Calculated properties

Within GGA-PBEsol, Ti₃CaBa₂O₉ [Cmmm, #65] is found to have a Voigt–Reuss–Hill shear modulus of 104.1 GPa, a VRH Young's modulus of 262.6 GPa, a Voigt-Reuss-Hill Poisson ratio ν_VRH of 0.261, a polycrystalline longitudinal elastic wave velocity vl of 7.647 km/s and a polycrystalline transverse sound velocity of 4.351 km/s.
Within PBE+D3(BJ), PtZrS₂Se₂ [P3m1, #156] is found to have a unit-cell edge length a of 3.673 Å, a lattice constant c of 11.22 Å, a calculated density of 6.440 g/cc and a mean NN distance of 2.536 Å.
Within GGA-PBE, TaW3N4 [P-3m1] is found to have a formation energy from the elements of -0.40 eV per atom.
Within GGA-PBEsol, NiCoFe₆ [P4/mmm, #123] is found to have a calculated density of 8.530 g/cc, a mean NN distance of 2.424 Å, a unit-cell edge length a of 3.975 Å, a lattice constant c of 5.577 Å and a mean Co-site bond distance (CN = 14) of 2.585 Å.
Within LDA, rock-salt SnSe [Fm3̄m, #225] (+2.4% biaxial strain in the (110) plane) is found to have a ΔE vs. the undeformed cell of 9.134 meV per atom and an average in-plane stress (tensile positive) of 2.487 GPa.
Within GGA-PBEsol, NbTiBa₂S₆ [P3̄m1, #164] (-0.8% uniaxial strain along [1-100]) is found to have a unit-cell edge length a of 6.704 Å, a lattice constant c of 5.689 Å, a calculated density of 4.533 g/cc, a mean NN distance of 2.615 Å, a d_min(Ba–first shell) of 3.350 Å and a largest Ba–ligand distance in the first coordination shell of 3.434 Å.
Within PET-OMat-S (machine-learned potential), InP [P6̄m2, #187] is found to have a volume per atom of 22.2 Å3/atom. As measured, InP (F-43m) has a volume of 25.27 Å³/atom (diffraction).
fluorite CdF₂ [Fm3̄m, #225] (on the lattice of CaF2) was studied in GGA-PBE, where its lowest zone-center optical phonon frequency (negative if imaginary) equals 183.9 cm⁻¹.
Within PBEsol+U, TiNi₄SiO₈ [F4̄3m, #216] (on the lattice of Ni4TiGeO8) is found to have a total magnetic moment per atom of 0.57 μB per atom.
In₂Te₂S [R3m, #160] was studied in PBE+D3(BJ), where its volume per atom equals 27.4 Å3/atom.
HgPbTe₂ [P3m1, #156] was studied in LDA (remark: without LO-TO splitting), where its highest phonon wavenumber at q = 0 (without LO–TO splitting) equals 141 cm⁻¹.
Within PW91, NbLaBa₂O₆ [C2/m, #12] is found to have a CBM effective mass of 0.80 m_0.
ZnLiPO₄ [I4̄, #82] was studied in LDA+U, where its harmonic mean of the directional hole effective masses equals 2.746 m_0.
Bi₂GaTl [P4/mmm, #123] (at 1.5 GPa) was studied in revPBE (remark: doubtful), where its N(E) within ~0.2 eV of EF equals 0.473 states/eV per atom.
Within PET-OMAD-S (machine-learned potential), Tl₂ClBr [Fd3̄m, #227] is found to have a formation energy from the elements of -0.92 eV per atom.
Within PET-OMat-S (machine-learned potential), GeSiN2O [Cm] (-1.5% biaxial strain in the (001) plane) is found to have a ΔE vs. the undeformed cell of 5.100 meV per atom and an average in-plane stress (tensile positive) of -4.176 GPa.